Simulation summary

With HSE06, we obtain for Gd8Nb7O28(PO4) in C2 a theoretical band gap of 5.38 eV. Calculations on manganese zirconium oxide (MnZr7O16) in P1, triclinic with HSE06 yield a theoretical band gap of 3.26 eV. With HSE06, we obtain for Cs2SiF6 in Fm-3m, cubic a theoretical band gap of 9.56 eV. Calculations on Cu2Cd3P10 in R3m with HSE06 yield a theoretical band gap of 1.53 eV. Calculations on CsSb4O6I in P6/mmm, hexagonal with r2SCAN+rVV10 yield a theoretical band gap of 2.77 eV. Calculations on SrLaZnRuO6 in Pc, monoclinic with HSE06 yield a theoretical band gap of 2.76 eV. With revTPSS, we obtain for Sc5TiN6 in C2/m a theoretical band gap of 0.00 eV. Calculations on Ca8Ti8Te7SO48 in P312, trigonal with r2SCANh yield a theoretical band gap of 3.80 eV. With HSE06, we obtain for magnesium zinc nitride (Mg8ZnN6) in P-1, triclinic a theoretical band gap of 2.46 eV. With HSE06, we obtain for strontium aluminum arsenide (Sr3AlAs3) in Cmce, orthorhombic a theoretical band gap of 1.60 eV. With HSE06+D3, we obtain for calcium magnesium arsenide (CaMg2As2) in P-3m1, trigonal a theoretical band gap of 1.81 eV. Calculations on Mg4TeSe3 in Pmn21, orthorhombic with HSEsol yield a theoretical band gap of 3.38 eV. With HSE06, we obtain for La3Fe5O12 garnet a theoretical band gap of 3.22 eV. With HSE06, we obtain for hafnium zirconium nitride (HfZr5N3) in Cmmm, orthorhombic a theoretical band gap of 0.00 eV. Calculations on TlSr8Al11O24Se2 in P-4, tetragonal with HSE06 yield a theoretical band gap of 3.40 eV. Calculations on SrTe3O8 in P42/m, tetragonal with HSE06+D3 yield a theoretical band gap of 3.93 eV. With HSE06, we obtain for Ag2HgSiSeS3 in Cm, monoclinic a theoretical band gap of 1.41 eV. Calculations on LiBiSi2O6 in C2/c with DD-r2SCANH with spin-orbit coupling yield a theoretical band gap of 5.97 eV. With HSE06, we obtain for Hg27S26Cl in F-43m, cubic a theoretical band gap of 0.00 eV. Calculations on 1T-HfSe2 with evGW0 yield a theoretical band gap of 1.41 eV. In the lab, HfSe2 (P-3m1) shows a band gap of 1.24 eV (300 K, transmittance and thermoreflectance). Calculations on calcium niobium oxide (CaNb3O6) in Immm, orthorhombic with HSE06 yield a theoretical band gap of 0.50 eV. With r2SCAN+rVV10, we obtain for A15 Ti3Ir a theoretical band gap of 0.00 eV. In the lab, it shows a band gap of 0 eV (a metal, no gap). Calculations on LaZnSbO in P4/nmm, tetragonal with r2SCAN+rVV10 (remark: without spin-orbit coupling) yield a theoretical band gap of 0.18 eV. With G0W0 with spin-orbit coupling, we obtain for zinc hafnium nitride (ZnHfN2) in P3m1, trigonal a theoretical band gap of 3.34 eV.